DFT results

formula, space group, system, functional, remark, result, lab value
monoclinic FeZr₂Se₂S₂, Cm, +0.5% biaxial strain in the (001) plane, GGA-PBE, doubtful: the gap is so narrow that the bands may be crossed or inverted, theoretical electronic band gap 0.03 eV, -
MoFeAl, I4mm, -, RPBE, -, theoretical electronic band gap 0.00 eV, -
TiSiO4, C2, -, GGA-PBE, -, lattice constant a 5.627 Å; cell parameter along the b axis 9.745 Å; cell length c 9.139 Å; ρ_calc 1.855 g/cm3; average nearest-neighbor distance 1.674 Å; interaxial angle β in the conventional cell 90.01 degrees, -
hexagonal diamond Si, P63/mmc, -, spline MEAM (force field), -, K0 103 GPa, "Si (diamond, Fd-3m): bulk modulus = 97.7 GPa (0 K)"
hexagonal Co₄SmB, P6/mmm, -, GGA-PBE, -, formation energy per atom -0.25 eV per atom, -
trigonal InCuAgPd, P3m1, -, GGA-PBEsol, -, average volume per atom 16.2 A^3/atom, -
LaScAl2O6, P-3m1, +0.5% biaxial strain in the (10-10) plane, PBE0, -, theoretical electronic band gap 5.81 eV, -
tetragonal LiKTe, P4/nmm, +1.5% biaxial strain in the (001) plane, GGA-PBEsol, -, lattice constant a 4.849 Å; cell length c 7.550 Å; ρ_calc 3.248 g/cm3; average nearest-neighbor distance 3.062 Å; shortest bond length from Li to its first coordination sphere 2.848 Å; maximum distance from Li to its first-shell neighbors 2.848 Å, unstrained LiKTe (P4/nmm): a = 4.839 Å (Guinier X-ray powder diffraction)
rhombohedral Cu₄GeP₁₀, R3m, -, GGA-PBEsol, -, ρ_calc 4.232 g/cm3; average nearest-neighbor distance 2.221 Å; lattice constant a 7.035 Å; cell length c 17.48 Å; average Ge-site bond length (6 nearest neighbors) 2.600 Å, -
tetragonal In₅N₂Sb₃, I4̄m2, "+1.6% biaxial strain in the (001) plane, other dimensions held", GGA-PBE, -, "electronic density of states near the Fermi level (within about 0.2 eV) 0.378 states/eV per atom; E(ε) − E(0) 4.451 meV/atom; average in-plane normal stress (+ tensile, − compressive) 1.672 GPa", -
monoclinic Cd₄S₂SeTe, C2/m, -, MACE-MPA-0 (machine-learned potential), -, average volume per atom 23.5 A^3/atom, -
tetragonal SnHfPb₂O₆, I4mm, at 2 GPa, GGA-PBEsol, -, lattice constant a 5.775 Å; cell length c 8.231 Å; ρ_calc 9.771 g/cm3; average nearest-neighbor distance 2.130 Å; shortest bond length from O to its first coordination sphere 1.995 Å; maximum distance from O to its first-shell neighbors 2.135 Å, -
tetragonal SnSi₂CGe₂, I4̄m2, -0.8% biaxial strain in the (001) plane, GGA-PBEsol, -, (001) out-of-plane strain 0.925 %, -
tetragonal SnMgPb₃S₅, I4mm, -, GGA-PBEsol, -, theoretical electronic band gap 0.38 eV, -
trigonal Ga₂InN₂Sb, P3m1, -, PBE+D3, -, average volume per atom 17.5 A^3/atom, -
orthorhombic Sn₂MoTaS₈, Pmm2, -0.5% biaxial strain in the (010) plane, r²SCAN+D3(BJ), -, "electronic density of states near the Fermi level (within about 0.4 eV) 0.323 states/eV per atom; E(ε) − E(0) 0.643 meV/atom; average in-plane normal stress (+ tensile, − compressive) -0.932 GPa", -